Computed values

Compound  Symmetry  Case  Method  Remark  Highest zone-center phonon [cm⁻¹]  observed
wurtzite indium(III) nitride  P6<sub>3</sub>mc  (10-10)-plane biaxial strain: +1.5%  PBE+D3(BJ)  without LO-TO splitting  542  InN (F-43m): highest zone-centre phonon 457 cm⁻¹ (film, Raman scattering)
TiGe  Fm-3m  -  DFT (PBE)  without LO-TO splitting  287  -
fluorite-type CoSi2  Fm-3m  -0.75% biaxial strain in the (110) plane  PET-MAD-S 1.6 (machine-learned potential)  without LO-TO splitting  321  -
B2 TaRu  Pm-3m  -  MACE-MPA-0 (machine-learned potential)  without LO-TO splitting  113  -
scandium mononitride (ScN)  Fm-3m  at the lattice parameters of InN  DFT (PBEsol)  without LO-TO splitting  183  ScN (Fm-3m): highest zone-centre phonon 340.7 cm⁻¹ (film, spectroscopic ellipsometry)
In<sub>3</sub>PAs<sub>2</sub>  Pmm2  under biaxial strain of +2% in the (001) plane, other dimensions fixed  MACE-MPA-0 (machine-learned potential)  without LO-TO splitting  294  -
IrAg  Cmmm  -  DFT (PBEsol)  without LO-TO splitting  199  -
ScCuZn intermetallic  Cmcm  -  PET-OMat-S (machine-learned potential)  without LO-TO splitting  224  -
BaMgGa<sub>4</sub> intermetallic  Pmmm  -  DFT (PBE)  without LO-TO splitting  252  -
HfSiS  P4/nmm  -  PBE+D3(BJ)  without LO-TO splitting  379  -
barium aluminum hafnium oxide Ba<sub>3</sub>Al<sub>2</sub>HfO<sub>8</sub>  Cm  -  SevenNet-0 (machine-learned potential)  without LO-TO splitting  732  -
TaAl intermetallic  P4/mmm  -  SevenNet-0 (machine-learned potential)  without LO-TO splitting  331  -
Ga<sub>2</sub>In<sub>2</sub>N<sub>3</sub>As  Cm  -  PET-OMAD-S (machine-learned potential)  without LO-TO splitting  549  -
Li2Pd3SeO8  R-3m  -  SevenNet-l3i5 (machine-learned potential)  without LO-TO splitting  621  -
mercury(II) bromide (HgBr<sub>2</sub>)  P4<sub>2</sub>/nmc  under biaxial strain of -3% in the (001) plane, other dimensions fixed  r2SCAN+D3(BJ)  without LO-TO splitting  179  -
Sr<sub>3</sub>PCl<sub>3</sub>  Pm-3m  at the lattice parameters of Ca<sub>3</sub>PCl<sub>3</sub>  PET-OMat-S (machine-learned potential)  without LO-TO splitting  284  -
beta-lead(IV) oxide  -  uniaxially strained by +0.8% along [110]  DFT (PBE)  without LO-TO splitting  575  unstrained PbO2 (P42/mnm): highest zone-centre phonon 653 cm⁻¹ (Raman)
SiGe  P-3m1  (0001)-plane biaxial strain: +3%  PET-OMAD-S (machine-learned potential)  without LO-TO splitting  444  Si0.5Ge0.5 (diamond-type random alloy, Fd-3m): highest zone-centre phonon 490 cm⁻¹ (film, 300 K, Raman scattering)
mercury zinc selenide HgZnSe<sub>2</sub>  P3m1  -  DFT (PBE)  without LO-TO splitting  195  -
CeYLu2O6  R32  -  MACE-MPA-0 (machine-learned potential)  without LO-TO splitting  610  -
lead titanium tin oxide PbTi<sub>2</sub>SnO<sub>6</sub>  P4/mmm  -  MACE-MPA-0+D3(BJ) (machine-learned potential)  without LO-TO splitting  670  -
Zn<sub>2</sub>CdSSe<sub>2</sub>  P3m1  pressure: 1.5 GPa  DFT (PBEsol)  without LO-TO splitting  320  -
tetragonal lanthanum dicarbide  I4/mmm  -  DFT (PBEsol)  without LO-TO splitting  1653  -
Ba2Ag2CS  P-6m2  -  PET-MAD-S 1.6 (machine-learned potential)  without LO-TO splitting  233  -